First-principles data

- In₃NPSb (space group P3m1): GGA-PBEsol (remark: without LO-TO splitting) highest zone-center phonon 483 cm-1
- Ge₅Si (space group Imm2): GGA-PBEsol (remark: without LO-TO splitting) highest zone-center phonon 385 cm-1
- WSSe (space group R3m), +1.5% (0001) biaxial strain: GFN1-xTB (tight binding) (remark: doubtful: it relaxed to a cell whose proportions differ from the given one's by over 8%; without LO-TO splitting) highest zone-center phonon 411 cm-1 [lab value: WSSe (P3m1): highest zone-centre phonon = 422 cm⁻¹ (film, 1 layer, 10 K, Raman)]
- ordered In₀.₂₅Ga₀.₇₅As₀.₅Sb₀.₅ (space group R3m): r2SCAN meta-GGA (remark: without LO-TO splitting) highest zone-center phonon 254 cm-1
- TaCoGe (space group P4/nmm), +0.75% uniaxial strain along [001]: SevenNet-l3i5 (machine-learned potential) (remark: without LO-TO splitting) highest zone-center phonon 283 cm-1
- ordered ZrS₁.₅Te₀.₅ (space group P3m1), keeping the Pt₂S₃Te lattice: r2SCAN+D3(BJ) (remark: without LO-TO splitting) highest zone-center phonon 373 cm-1
- COSe (space group R3m), keeping the COS lattice: optPBE-vdW (remark: without LO-TO splitting) highest zone-center phonon 1938 cm-1
- In2BP3 (space group I-4m2): GGA-PBEsol (remark: without LO-TO splitting) highest zone-center phonon 604 cm-1
- In₂ZnSiO₆ (space group R3): GGA-PBEsol (remark: without LO-TO splitting) highest zone-center phonon 687 cm-1
- Sn₂HfS₆ (space group R-3), at 2 gigapascals: PET-OMAD-S+D3(BJ) (machine-learned potential) (remark: without LO-TO splitting) highest zone-center phonon 341 cm-1
- PtPdScY (space group Amm2): PET-OMat-S (machine-learned potential) (remark: without LO-TO splitting) highest zone-center phonon 193 cm-1
- CuInS2 (space group R3m): PET-OMAD-S (machine-learned potential) (remark: without LO-TO splitting) highest zone-center phonon 335 cm-1 [lab value: CuInS2 (I-42d): highest zone-centre phonon = 328 cm⁻¹ (infrared spectroscopy)]